First-principles data

ordered Mg0.5Zn0.5O [Pmn21, no. 31], (001) biaxial strain, ε = -0.8% by PBE -> static dielectric constant 7.7
4H-S2Sn, (0001) biaxial strain, ε∥ = +1.6%, ε⊥ = 0 by PBE+D3(BJ) -> static dielectric constant 15.5 [experiment: unstrained S2Sn (P-3m1): static permittivity 6.2 (along c)]
CdI2-type Br2Mg [P-3m1, no. 164], (0001) biaxial strain, ε = +1% by PBE+D3 -> static dielectric constant 6.6
Ba2H3NO6 [P-62m, no. 189], +2% strain along the [0001] axis, no transverse cell relaxation by PBEsol -> static dielectric constant 10.3
Cd2MgS3 [Imm2, no. 44], cell parameters taken from MgCd2Se3 by PBEsol -> static dielectric constant 10.6
willemite-II Si3N4 [I-43d], -0.5% biaxial strain in the (001) plane by PBEsol -> static dielectric constant 9.6 [experiment: unstrained Si3N4 (amorphous): static permittivity 7.4 (293 K)]
ordered Cd0.5Zn0.5Se [P3m1, no. 156] by PBE (remark: doubtful) -> static dielectric constant 11.5
SeS2 [C2], -1% biaxial strain in the (010) plane by PBE+D3(BJ) -> static dielectric constant 9.9
K3NaCr2O8 [P-3m1] by PBE -> static dielectric constant 10.8
Ca2H3NO6 [P-62m, no. 189] by PBEsol -> static dielectric constant 10.7
Li2NbS6Ta [R3, no. 146] by PBE (remark: doubtful) -> static dielectric constant 78.2
BaTiO3 [Amm2], -0.8% biaxial strain in the (001) plane by PBEsol -> static dielectric constant 119.8 [experiment: unstrained BaTiO3 (orthorhombic perovskite, Amm2): static permittivity 800 (213 to 268 K, approximate, below 100 MHz)]
wurtzite BeO [P63mc], -1.6% uniaxial strain along [0001] by PBEsol -> static dielectric constant 7.0 [experiment: unstrained BeO (P63mc): static permittivity 7.35 (293 K, dielectric measurement at 2 MHz)]
AlNbO4 [Pbcn, no. 60], (001) biaxial strain, ε = -2.4% by r2SCAN -> static dielectric constant 68.8 [experiment: unstrained AlNbO4 (C2/m): static permittivity 12 (ceramic, microwave frequency)]
WN2 [P63/mmc] by PBEsol -> static dielectric constant 13.9
rock-salt BaSe [Fm-3m] by PBE -> static dielectric constant 14.1 [experiment: static permittivity 10.7]
CeO3Sr [P3m1, no. 156] by PBE -> static dielectric constant 28.1
AlBN2 [Pmc21, no. 26], +3% strain along the [100] axis, no transverse cell relaxation by PBEsol -> static dielectric constant 12.5
ordered In0.5Al0.5N [P3m1, no. 156], at 10 GPa by PBEsol (remark: doubtful) -> static dielectric constant 10.1
Bi2ClO4Y [P4/mmm, no. 123], +2.25% uniaxial deformation along [001] by PBE -> static dielectric constant 32.6
elpasolite Cs2LiLaCl6 [Fm-3m], at 3 GPa by PBE -> static dielectric constant 8.6
rock salt CsI by PBEsol -> static dielectric constant 5.5 [experiment: CsI (Pm-3m): static permittivity 6.59]
Ba2YTaO6 [Fm-3m], -1% uniaxial strain along [110] by PBE -> static dielectric constant 59.7 [experiment: unstrained Ba2YTaO6 (Fm-3m): static permittivity 37.3 (ceramic, microwave frequency)]
B3NP2 [Imm2, no. 44], (100) biaxial strain, ε∥ = +3%, ε⊥ = 0 by PBEsol (remark: doubtful) -> static dielectric constant 9.9